## Ni6Si2B in #189
r²SCAN results
atomic volume: 10.0 Å³ per atom
experiment: volume 10.38 Å³/atom (diffraction)

## AlPtMn in #194
GGA-PBE results
atomic volume: 14.8 Å³ per atom

## trigonal selenium in #152
GGA-PBE results
atomic volume: 29.9 Å³ per atom
experiment: volume 27.26 Å³/atom (diffraction)

## Ni3Li2I2O12 in #148
r²SCAN results
atomic volume: 9.7 Å³ per atom